First-principles data

| compound | space group | system | functional | remark | result | measured |
|---|---|---|---|---|---|---|
| LiSiNO | Pmmn, no. 59 | at the lattice parameters of LiTiNO | r2SCAN | - | calculated smallest direct gap 3.515 eV | - |
| Cu2O | P4_32_12, no. 96 | - | r2SCAN+rVV10 | - | volume 12.4 Å³/atom | Cu2O (Pn-3m): volume = 12.97 Å³/atom (diffraction) |
| Cu2HgSnSe3Te | Cm | -1% biaxial strain in the (010) plane | r2SCAN | - | lowest optical phonon at the zone centre (negative if imaginary) 32.60 cm⁻¹ | - |
| Sc3ZnO | P63/m | - | MACE-MPA-0 (machine-learned potential) | - | volume 16.8 Å³/atom | - |
| D022 WNi3 | - | - | GAM | - | formation energy 0.02 eV/atom | - |
| CaHfNb2B8 | Immm, no. 71 | - | HSE06 | - | density of states within about 0.4 eV of the Fermi level 0.135 states/eV per atom | - |
| CsCl-type VRu | - | - | PBEsol | - | density 9.640 g/cm³; mean distance to the nearest neighbour 2.572 Å; lattice constant a 2.970 Å; mean distance from the Ru site to its 12 nearest neighbours 2.704 Å | a = 3 Å (diffraction) |
| ordered Mg0.8Zn0.2O | R-3m, no. 166 | - | AM05 | - | hole mass (harmonic mean over directions) 1.180 m_e | - |
| CuHg2BS4 | I-4, no. 82 | - | r2SCAN+SOC | - | electron effective mass 0.10 m_e | - |
| MoAuAl | I4mm, no. 107 | at the lattice parameters of NbAuAl | LDA | - | density of states within about 0.2 eV of the Fermi level 0.988 states/eV per atom; mean Fermi velocity 2.896 10⁵ m/s | - |
| K3Ta2BiO9 | P-3m1, no. 164 | biaxially strained by +0.75% in the (0001) plane | HSE06 | without LO-TO splitting | highest zone-center phonon 884 cm-1 | - |
| Be2CdHgSe4 | I-4, no. 82 | - | DD-r2SCANH | - | calculated smallest direct gap 2.498 eV | - |